Computed values

With PBEsol, we obtain for monoclinic O7P2V in P2_1/c (-1.6% (001) biaxial strain) a maximum spin magnetic moment on a single atom of 0.802 μ_B, an energy difference ΔE with respect to the unstrained lattice of 2.722 meV atom⁻¹ and a half-trace of the in-plane stress tensor (compression negative) of -2.008 GPa.
With optB88-vdW, we obtain for monoclinic AuFeO7V2 in C2 a maximum spin magnetic moment on a single atom of 3.896 μ_B.
With LDA, we obtain for FeCoGe2 in P21 a maximum spin magnetic moment on a single atom of 0.877 μ_B.
With rVV10, we obtain for trigonal Hf3S8V in P-3m1 (-1% (0001) biaxial strain) a maximum spin magnetic moment on a single atom of 1.049 μ_B, an energy difference ΔE with respect to the unstrained lattice of 2.029 meV atom⁻¹ and a half-trace of the in-plane stress tensor (compression negative) of -1.546 GPa.
With PBE, we obtain for cubic AuCs2F6Ni in Fm-3m a maximum spin magnetic moment on a single atom of 1.051 μ_B.
Calculations on rutile-type F2Ni (-1.6% (001) biaxial strain) with PBEsol yield a maximum spin magnetic moment on a single atom of 1.612 μ_B, an energy difference ΔE with respect to the unstrained lattice of 3.670 meV atom⁻¹ and a half-trace of the in-plane stress tensor (compression negative) of -2.883 GPa. When unstrained F2Ni (rutile with small orthorhombic distortion below TN, P42/mnm) is measured, the ordered moment is 1.96 μB (single crystal, for Ni, 10 K, high-energy nonresonant magnetic x-ray diffraction).
Calculations on tetragonal La2O6ScTi in P4/mmm (at a pressure of 4 GPa) with PBE (remark: doubtful) yield a maximum spin magnetic moment on a single atom of 0.219 μ_B.
With HSE06, we obtain for cubic MnZn in Pm-3m a maximum spin magnetic moment on a single atom of 3.973 μ_B. In the lab, Mn0.50Zn0.50 (alloy, β1, CsCl type, Pm-3m) shows an ordered moment of 3.4 μB (for Mn, canted, total Mn moment, neutron diffraction).
With PBE+U, we obtain for cubic CrF6LiTl2 in Fm-3m a maximum spin magnetic moment on a single atom of 2.910 μ_B.
Calculations on monoclinic Cl2InP2V in Pm (-1% (100) biaxial strain) with LDA yield a maximum spin magnetic moment on a single atom of 2.083 μ_B.
Calculations on tetragonal HfNbO8VZr in I-4 (at a pressure of 1.5 GPa) with r²SCAN+D3(BJ) yield a maximum spin magnetic moment on a single atom of 1.488 μ_B.
Calculations on tetragonal F6NaNiRh in P4_2nm with PBE+U yield a maximum spin magnetic moment on a single atom of 1.840 μ_B.
Calculations on La2MnAuAl6 in P4mm with PBE yield a maximum spin magnetic moment on a single atom of 3.300 μ_B.
Calculations on cubic Co4NbTa in F-43m (AFM, alternating (001) planes) with PBEsol (remark: doubtful) yield a maximum spin magnetic moment on a single atom of 0.000 μ_B.
Calculations on MnS in P63/mmc (at 2.5 GPa) with r2SCAN yield a maximum spin magnetic moment on a single atom of 3.658 μ_B. Experiment gives MnS (α, Fm-3m) at ambient pressure an ordered moment of 5 μB (for Mn, 4.2 K).
Calculations on trigonal CrF6HgLi in P-31c with r2SCAN yield a maximum spin magnetic moment on a single atom of 2.860 μ_B.
Calculations on Ag2MnOF4 in Cmcm with r2SCAN yield a maximum spin magnetic moment on a single atom of 4.340 μ_B.
Calculations on monoclinic AsFO4V in C2/c with PBE+U yield a maximum spin magnetic moment on a single atom of 1.030 μ_B.
With PBE+U, we obtain for orthorhombic Cr4Na3O8 in Pmmn a maximum spin magnetic moment on a single atom of 2.850 μ_B.
With HSE06, we obtain for cubic perovskite BiFeO3 a maximum spin magnetic moment on a single atom of 4.270 μ_B. Experiment gives BiFeO3 (R3c) an ordered moment of 3.9 μB (for Fe, give or take 0.2, including the spin that spreads onto neighbouring oxygen, at 5 K, by inelastic neutron scattering, on a single crystal).
Calculations on orthorhombic BaGd2O9Ta2 in Aea2 with PBE+U yield a maximum spin magnetic moment on a single atom of 6.840 μ_B.
With PBE, we obtain for tetragonal Ba2Ni3O8Zr2 in I4/mmm (remark: doubtful) a maximum spin magnetic moment on a single atom of 0.236 μ_B.
Calculations on tetragonal MnO2 in P4_2nm with PBE0 yield a maximum spin magnetic moment on a single atom of 2.533 μ_B. In experiments on MnO2 (P42/mnm), the ordered moment is 2.34 μB (for Mn).
Calculations on Nb4V2Ge5 in Ibam with PBE yield a maximum spin magnetic moment on a single atom of 0.000 μ_B.
With PBE+U, we obtain for monoclinic C2Li2MnO6 in P2_1/c a maximum spin magnetic moment on a single atom of 4.640 μ_B.
With PBE+U, we obtain for rhombohedral I6MnO18Rb2 in R-3 a maximum spin magnetic moment on a single atom of 3.150 μ_B.
With r2SCAN, we obtain for monoclinic Hf2MoO8Zr in P2 a maximum spin magnetic moment on a single atom of 1.704 μ_B.
Calculations on K2LaV2O7 in P21/m with r2SCAN yield a maximum spin magnetic moment on a single atom of 0.890 μ_B.
With PBE+U, we obtain for monoclinic AgFe4Mn3O12 in C2/m a maximum spin magnetic moment on a single atom of 4.260 μ_B.
With PBE, we obtain for Cs2MoNaF6 in Fm-3m (-2.4% biaxial strain in the (111) plane) a maximum spin magnetic moment on a single atom of 1.695 μ_B, an energy difference ΔE with respect to the unstrained lattice of 4.551 meV atom⁻¹ and a half-trace of the in-plane stress tensor (compression negative) of -1.730 GPa.
Calculations on RbNiF3 in Pm-3m with mBJ yield a maximum spin magnetic moment on a single atom of 1.824 μ_B.
Calculations on rhombohedral AgCo7O8 in R-3m with PBE yield a maximum spin magnetic moment on a single atom of 2.387 μ_B.